crystal & space group & case & theory & remark & result & measured \\
\hline
Li1 O3 Os1 & R-3c & +3% biaxial strain in the (10-10) plane & PBE & - & electronic density of states near the Fermi level (within about 0.2 eV) 0.592 states/eV per atom; E_strained − E_unstrained 15.92 meV per atom; mean in-plane stress σ∥ (positive = tensile) 8.073 GPa & - \\
Ge1 Pd1 Pt1 Si1 & Pm & +2% biaxial strain in the (001) plane & PBE & - & electronic density of states near the Fermi level (within about 0.2 eV) 0.239 states/eV per atom & - \\
K2 O5 Si2 & I41/a & -1% biaxial strain in the (110) plane & PBEsol & doubtful & harmonic mean of the directional hole effective masses 5.246 m₀ & - \\
N6 Nb2 Ta3 V1 & Pm & -1% biaxial strain in the (100) plane & PET-OMat-S (machine-learned potential) & - & E_strained − E_unstrained 4.415 meV per atom; mean in-plane stress σ∥ (positive = tensile) -6.758 GPa & - \\
ordered Zr0.5Hf0.5O2 & P21 & - & SevenNet-l3i5 (machine-learned potential) & - & mean atomic volume 12.0 Å3/atom & - \\
Be4 Ga1 Re1 & F-43m & +2% uniaxial strain along [111] & PBEsol & - & electronic density of states near the Fermi level (within about 0.2 eV) 0.519 states/eV per atom; uniaxial stress (tension positive) 1.799 GPa & - \\
orthorhombic perovskite NaSbO3 & - & started as Pnma & MACE-MPA-0 (machine-learned potential) & - & mean atomic volume 11.7 Å3/atom & volume 11.21 Å³/atom (diffraction) \\
La2NiO4 & Fmmm & - & PBE & - & conduction-band effective mass 0.59 m₀ & - \\
La2 Lu1 O6 Y1 & P3m1 & - & LDA & - & harmonic mean of the directional hole effective masses 3.568 m₀ & - \\
zinc blende GaN & F-43m & +3% biaxial strain in the (110) plane & PBE & - & conduction-band effective mass 0.13 m₀ & unstrained GaN (zincblende, F-43m): electron mass 0.15 m_e \\
Al6 As5 Sb1 & P3m1 & +1% biaxial strain in the (0001) plane & PBE & - & out-of-plane strain normal to (0001) -0.483 % & - \\
ordered Ga0.625Al0.375N & Cm & +1.2% biaxial strain in the (001) plane & MACE-MPA-0 (machine-learned potential) & - & mean atomic volume 11.5 Å3/atom & - \\
As2 Ca4 Se1 & P-6m2 & - & optB88-vdW & - & heat of formation -1.17 eV/atom & - \\
O4 Sc1 Ta1 & P-4m2 & - & AM05 & - & theoretical Eg (direct) 2.944 eV & - \\
Au1 Co1 Sn8 & C222 & - & RPBE & - & electronic density of states near the Fermi level (within about 0.2 eV) 0.380 states/eV per atom & - \\
Al2 Ca1 Ga2 & C2/m & - & PBE & doubtful & electronic density of states near the Fermi level (within about 0.2 eV) 0.241 states/eV per atom & - \\
Ga3 Mg2 O8 Sc1 & Cm & -1.5% biaxial strain in the (001) plane & LDA & doubtful & harmonic mean of the directional hole effective masses 1.129 m₀ & - \\
Nb3 O8 W1 & C2/m & +1.5% uniaxial strain along [010], other dimensions held & PBE & - & theoretical electronic band gap 0.00 eV & - \\
Co1 Ge1 Pd5 Si2 & Amm2 & - & PBE & - & mean atomic volume 14.3 Å3/atom & - \\
Ca1 O2 S1 Ti1 & P4/mmm & - & PBE & - & elastic stiffness coefficient c33 163.1 GPa; elastic stiffness coefficient c44 43.31 GPa; ν_VRH 0.248; isotropic aggregate VP 8.002 km/s; transverse wave speed cT in a polycrystalline solid 4.634 km/s; Debye temperature derived from elastic moduli 620.7 K & - \\
ordered Hf0.25Ti0.75O2 & P2 & +2.25% biaxial strain in the (001) plane, other dimensions held & PBEsol & - & theoretical electronic band gap 2.50 eV & - \\
O1 Se1 Sr2 & R-3m & on the lattice of Sr2OTe & PBE0@PBE & - & theoretical electronic band gap 3.32 eV & - \\
Bi1 K1 O2 & R-3m & - & PET-MAD-S 1.6 (machine-learned potential) & - & mean atomic volume 17.4 Å3/atom & Bi1 K1 O2 (C2/c): volume 18.92 Å³/atom (diffraction) \\
O5 W1 Zr1 & Pm & -1% biaxial strain in the (001) plane & PBEsol & - & conduction-band effective mass 0.70 m₀ & - \\
Co1 Fe6 Pd1 & Amm2 & +1.5% shear strain between [100] and [010] & MACE-MPA-0 (machine-learned potential) & - & E_strained − E_unstrained 1.057 meV per atom; shear stress component 1.827 GPa & - \\
C5 Pb1 Si4 & R3m & -1.2% biaxial strain in the (0001) plane & RPBE & - & conduction-band effective mass 0.38 m₀ & - \\
BaCaSi4 & C2221 & +0.75% biaxial strain in the (010) plane & PBEsol & - & electronic density of states near the Fermi level (within about 0.4 eV) 0.237 states/eV per atom; E_strained − E_unstrained 0.980 meV per atom; mean in-plane stress σ∥ (positive = tensile) 0.938 GPa & - \\
Ge2 H2 O3 & R-3 & - & r2SCAN+D3(BJ) & - & harmonic mean of the directional hole effective masses 2.458 m₀ & - \\
Be1 Cd2 S2 Se1 & P3m1 & - & GW (G₀W₀@PBE) & - & theoretical electronic band gap 2.40 eV & - \\
kalininite (ZnCr2S4) & - & -1% uniaxial strain along [001] & PET-OMat-S (machine-learned potential) & without LO-TO splitting & highest-frequency Γ mode without LO–TO splitting 370 1/cm & - \\
1T-TiTe2 & P-3m1 & on the lattice of ZrTe2 & HSE06 & - & theoretical electronic band gap 0.00 eV & unstrained TiTe2 (P-3m1): band gap 0 eV (metallic, no gap) \\
In4GaPAs4 & I4mm & +1.5% biaxial strain in the (001) plane & PBE & - & mean atomic volume 23.1 Å3/atom & - \\